Calculated properties

At the HSE06 level, a sheet of PbS shows a computed band gap of 2.3 eV. According to r²SCAN+rVV10, a 2D sheet of TiAsCl (space group P3m1, no. 156) (layer number N = 1) has a formation energy of -1.1 eV/atom. According to PBEsol, a neutral In vacancy (site 2 of 3) in In3GaP4 (space group R3m) (32-atom cell, from the pure elements) (remark: doubtful) has a formation energy of 3.9 eV. At the PBE level, the (100) surface of Zr₂Au (space group I4/mmm, no. 139) (slab thickness = 5.0 Å) shows a surface energy of 1.7 J/m2. At the r²SCAN level, a neutral P vacancy (next to 1 Al and 3 Ga) in GaAlP2 (space group P3m1) (36-atom cell) shows a mean outward shift of the defect site's first shell of neighbours of -0.155 Å and a largest shift of a host atom of 0.195 Å. According to r²SCAN, ScCu₂GaO₄ (space group P3̄m1, no. 164) has a formation energy of -2.0 eV/atom. At the PBE level, the (001) surface of periclase (magnesia) (slab thickness = 10.5 Å) shows a computed smallest direct gap of 3.712 eV. Experimentally, bulk MgO (Fm-3m) has a band gap of 7.83 eV. At the r²SCAN level, the (110) surface of Rb₂ClBr (space group P4/mmm, no. 123) (slab thickness = 11.6 Å) (remark: doubtful: it includes the strain energy of another functional's geometry) shows a surface energy of 0.2 J/m2. According to PET-OMat-S (machine-learned potential), the (010) surface of LiBeBO₃ (space group P1̄, no. 2) (slab thickness = 7.9 Å) has a surface energy of 1.2 J/m2. According to HSE06@PBE, M'-type yttrium tantalate has a computed band gap of 5.9 eV. Experimentally, it has an optical gap of 5.1 eV (at an unstated temperature, from absorption and luminescence, on a powder). At the PBE level, a Se-for-As substitution (next to 2 Hf and 4 Mo) in HfMoAs₂ (space group Imm2, no. 44) (site fraction 1/18) (remark: doubtful: it includes the strain energy of another functional's geometry) shows a substitution energy of 0.1 eV. According to r²SCAN, α-quartz beryllium fluoride (space group P3₁21, no. 152) has a density of 2.414 g/cm³. Measurements on BeF2 (amorphous, glass) find a density of 1.982 g/cm³. At the r²SCAN level, the (101̄0) surface of dhcp potassium metal (space group P6₃/mmc, no. 194) (slab thickness = 16.3 Å) (remark: doubtful: it includes the strain energy of another functional's geometry) shows a surface energy of 0.1 J/m2. Experiment gives K (bcc, Im-3m) a mean surface energy of 0.149 J/m². At the r²SCAN level, a Si-for-In substitution (4-fold site) in In₂CS (space group P3m1, no. 156) ((0001) biaxial strain ε∥ = +1% (ordered-cell indexing), 1 of 18 sublattice sites) shows a substitution energy of 1.1 eV. According to r²SCAN, a neutral Mo vacancy (site 1 of 2) in MoN (space group P63/mmc) (32-atom cell, Mo-rich) has a formation energy of 1.2 eV. At the HSE06@PBE level, CaF2 (space group Fm-3m) shows a computed widest gap near the Fermi level of 9.552 eV and a computed gap between filled and empty levels of 9.552 eV. Measurements on it find a band gap of 12.0 eV (fluorite). At the PBE+D3(BJ) level, a Bi-for-Zr substitution in Hf₂ZrSe₆ (space group P3̄m1, no. 164) (site fraction 1/4) shows a substitution energy of 4.1 eV. According to SevenNet-0+D3(BJ) (machine-learned potential), a neutral S-on-Sn antisite defect in 1T-tin(IV) sulfide (biaxially strained by +1% in the (0001) plane, supercell of 27 atoms, tin-rich) has a formation energy of 3.5 eV. At the optB88-vdW level, Be₂SeS (space group P4̄m2, no. 115) shows a highest zone-centre vibration of the computed cell of 637.1 cm⁻¹ and an energy of mixing from BeSe and BeS in the F-43m structure of 18.59 meV/atom. At the LDA level, Mo₂SSe₃ (space group P3m1, no. 156) shows a computed widest gap near the Fermi level of 0.612 eV and a computed gap between filled and empty levels of 0.612 eV. At the PBE level, the (010) surface of SiGe (space group Cm, no. 8) (H-passivated thin film, t = 3.9 Å) shows an electron affinity of 3.0 eV. At the PBE level, B substituting for C in TaNb2CN2 (space group P3m1) (1 in 4) shows a substitution energy of 1.3 eV. At the r²SCAN level, the (112̄0) surface of InAlPSb (space group P3m1, no. 156) (slab thickness = 6.5 Å) shows an ionization energy of 5.4 eV. According to PBEsol, ErPt₅ (space group Cmmm, no. 65) has a density of states within about 0.4 eV of the Fermi level of 1.435 states/eV per atom, a spin polarisation near the Fermi level of -54.84 % and a largest spin moment on one atom of 2.536 μB.